With DFT (PBEsol), we obtain for Ag2AsS3 in Imm2 (remark: doubtful: the average over energy may be far from the value at the Fermi level itself, and can even change the other way) a density of states within about 0.2 eV of the Fermi level of 0.457 states/eV per atom.
Calculations on ZrMoN in P4/nmm with hybrid DFT (HSE06) yield a density of states within about 0.2 eV of the Fermi level of 0.325 states/eV per atom.
With optB88-vdW, we obtain for Y₂HfGa₅ in I4mm a density of states within about 0.2 eV of the Fermi level of 0.485 states/eV per atom.
Calculations on SrLi2 in P6/mmm with DFT (PBEsol) yield a density of states within about 0.2 eV of the Fermi level of 0.671 states/eV per atom, a mean Fermi velocity of 5.497 10⁵ m/s, a Drude plasma energy (mean over directions) of 4.297 eV, a Drude plasma energy (in the basal plane) of 4.598 eV, a Drude plasma energy (along c) of 3.620 eV and a resistivity times mean free path, ρλ (mean over directions) of 17.25 10⁻¹⁶ Ω m².
Calculations on BaAuMg2Si in I4mm with MS2 yield a density of states within about 0.2 eV of the Fermi level of 0.389 states/eV per atom.
With r²SCAN+SOC, we obtain for VRh in P2/m a density of states within about 0.2 eV of the Fermi level of 0.697 states/eV per atom.
Calculations on NbCr₃ in Immm with revTPSS yield a density of states within about 0.2 eV of the Fermi level of 0.622 states/eV per atom and a mean Fermi velocity of 5.036 10⁵ m/s.
Calculations on Y₂RhPd in Fm3̄m with DFT (r2SCAN) yield a density of states within about 0.2 eV of the Fermi level of 0.502 states/eV per atom, a mean Fermi velocity of 6.860 10⁵ m/s, a Drude plasma energy (mean over directions) of 5.694 eV and a resistivity times mean free path, ρλ (mean over directions) of 11.01 10⁻¹⁶ Ω m².
With DFT (PBEsol), we obtain for W6MoSn in Pm-3 a density of states within about 0.2 eV of the Fermi level of 0.628 states/eV per atom, a shear modulus (Hill average) of 104.4 GPa, a Young's modulus (Hill average) of 278.6 GPa, an elastic constant C11 of 531.0 GPa, an elastic constant C12 of 153.2 GPa and an elastic constant C44 of 68.65 GPa.
With v2-sregTM, we obtain for RuNiAgAl₂ in I4mm (+1.5% (001) biaxial strain) a density of states within about 0.2 eV of the Fermi level of 0.401 states/eV per atom.
With hybrid DFT (HSE06), we obtain for Sn2InN in R3m a density of states within about 0.2 eV of the Fermi level of 0.317 states/eV per atom and a mean Fermi velocity of 9.251 10⁵ m/s.
With DFT (r2SCAN), we obtain for Sr₂Fe₂OS₂Cl₂ in I4/mmm a density of states within about 0.2 eV of the Fermi level of 0.327 states/eV per atom, a spin polarisation near the Fermi level of -99.70 % and a largest spin moment on one atom of 3.504 μB.
Calculations on Ru₇Al in Fm3̄m with SCAN (remark: doubtful) yield a density of states within about 0.2 eV of the Fermi level of 1.107 states/eV per atom.
With HSEsol, we obtain for Rh₅Cd in P4/mmm ([110] axis strained by +2.4%, remaining dimensions unchanged) a density of states within about 0.2 eV of the Fermi level of 0.874 states/eV per atom, an energy relative to the unstrained cell of 9.139 meV/atom and a uniaxial stress, positive in tension of 8.599 GPa.
Calculations on YRhSi in P4/nmm with DFT (r2SCAN) yield a density of states within about 0.2 eV of the Fermi level of 0.611 states/eV per atom, a shear modulus (Hill average) of 68.14 GPa, a Young's modulus (Hill average) of 169.9 GPa, an elastic constant C11 of 213.1 GPa, an elastic constant C12 of 85.28 GPa and an elastic constant C13 of 78.67 GPa.
With GAM, we obtain for WMoRu₆ in P6̄m2 a density of states within about 0.2 eV of the Fermi level of 1.109 states/eV per atom.
Calculations on Ti₆InGe in P6̄m2 with DFT (PBEsol) yield a density of states within about 0.2 eV of the Fermi level of 0.841 states/eV per atom.
With TM, we obtain for MgLaPd2Si in I-4m2 a density of states within about 0.2 eV of the Fermi level of 0.625 states/eV per atom.
Calculations on Y₂PdSi in Amm2 with WC (remark: doubtful: the cell isn't fully relaxed) yield a density of states within about 0.2 eV of the Fermi level of 1.099 states/eV per atom and a mean Fermi velocity of 2.277 10⁵ m/s.
Calculations on ZrTiV₂N₄ in Pmmm with AM05 yield a density of states within about 0.2 eV of the Fermi level of 0.646 states/eV per atom.
With HSEsol+SOC, we obtain for Ti2HfNbRu4 in P4/mmm a density of states within about 0.2 eV of the Fermi level of 0.280 states/eV per atom.
With MS-PBEl, we obtain for Ta₂NbSi in Ama2 a density of states within about 0.2 eV of the Fermi level of 1.063 states/eV per atom.
With LAK, we obtain for NiGe in P4/nmm a density of states within about 0.2 eV of the Fermi level of 0.312 states/eV per atom and a mean Fermi velocity of 5.936 10⁵ m/s.
Calculations on L12 MnNi3 in Pm-3m (+2% uniaxial strain along [001], other dimensions held) with DFT (LDA) yield a density of states within about 0.2 eV of the Fermi level of 1.311 states/eV per atom, a mean Fermi velocity of 2.150 10⁵ m/s, a spin polarisation near the Fermi level of 14.02 % and a largest spin moment on one atom of 3.110 μB. In experiments on unstrained MnNi3 (Pm-3m), the ordered moment is 3.5 μB (for Mn, neutron diffraction).